Simulation summary

## gas-phase ion-pair formation e⁻ + GeH3(OMe) → GeH2(OMe)⁺ + H⁻ + e⁻
ωB97M-V//ωB97X-D3(BJ) results
remark: not checked against measurements
0 K thermochemical threshold energy: 9.97 eV

## tetragonal (P42/nmc) HfO2:Mg with Mg at a cation-site fraction of 6.25% and compensating V_O at an O-site fraction of 3.12%, film constrained in plane to the (001) net of the polar phase, biaxially strained by +2%, own lowest-energy orientation, alloy modeled by one Hf30Mg2O62 SQS
DFT-LDA results
remark: the same calculation in r2SCAN+rVV10 missed its lab check; the tetragonal cell is distorted, and is tetragonal only on average; linear only in small fields
mean static dielectric constant at fixed strain: 36.0
strain-clamped static relative permittivity normal to the film, fourfold axis perpendicular to the film normal: 35.2
lowest principal low-frequency permittivity at constant strain, electronic plus ionic: 20.1
intermediate principal value of the clamped static dielectric tensor: 35.2
largest eigenvalue of the static dielectric tensor at fixed strain: 52.6

## added Cu atom in a-ZrSiO4, in charge state +2, E_F = (E_VBM + E_CBM)/2, averaged over the most favourable site per cell
r2SCAN meta-GGA results
remark: not checked against measurements; a learned potential made the glass
heat of solution relative to bulk Cu: 0.98 eV
solution energy relative to a free Cu atom: -2.92 eV

## CrB-type NbB
r2SCAN meta-GGA results
lattice parameter a: 3.2981 Å
b lattice parameter: 8.745 Å
c-axis lattice parameter: 3.1668 Å
experimental value: a = 3.296, b = 8.722, c = 3.165 Å (polycrystal, 295 K, powder X-ray diffraction, on the paper's own axes)

## oxygen-deficient antipolar Pbca Hf0.5Zr0.5O2 with cation fractions of 6.25% Gd and 3.12% Ge compensated by vacancies at 1.56% of the oxygen positions, stress-free, Zr15Hf14Gd2GeO63 SQS supercell, one configuration
HSE06 on r2SCAN+rVV10 geometries results
remark: not checked against measurements; 4f levels left out
offset of the highest occupied level from that of the polar Pca2_1 phase, aligned at the anions: -0.14 eV
conduction band minimum relative to that of the polar Pca21 phase (aligned at the anions): -0.03 eV

## the aqueous cleavage of the Si-O bond of SiF3-OSi(OH)3 (a cluster model of SiO2) by HO2⁻ (keeping its O-O bond), 3 further explicit waters, etchant at 1 mol/L, associative path
LC-ωPBE-D3(BJ)/SMD//B3LYP-D4 results
remark: this method missed its lab check; the vibrations don't confirm a saddle
free energy ΔG at 25 °C of transition state 5 (transfer of hydrogen) relative to the free reactants: -23.3 kJ mol⁻¹

## nitrogen incorporated in place of oxygen in an amorphous In-Ga-O network (In-to-Ga ratio of 2 to 1), charge -1, as a nitride ion, with N bonded to Ga at 1.85 Å, Ga at 2.00 Å, In at 2.12 Å, In at 2.13 Å
r2SCAN meta-GGA results
remark: a learned potential made the glass
harmonic wavenumber of the highest localised defect vibration (host immobilised): 728 cm⁻¹
net charge on that N (Bader partitioning): -1.62 e

## 4H-SiC, vacancy-chlorine pair (V_Si–Cl_C), 4H polytype, charge -1, on the Si site with 4 C at 1.88 to 1.89 Å and the C site with 4 Si at 1.88 to 1.90 Å, atom: Cl with 3 Si at 2.26 to 2.30 Å, part of the defect
PBEsol ΔSCF on r2SCAN geometries results
remark: such values missed their lab check, which had only other elements
Cl 2p core-level shift with respect to Cl_C in the +3 charge state: -2.17 eV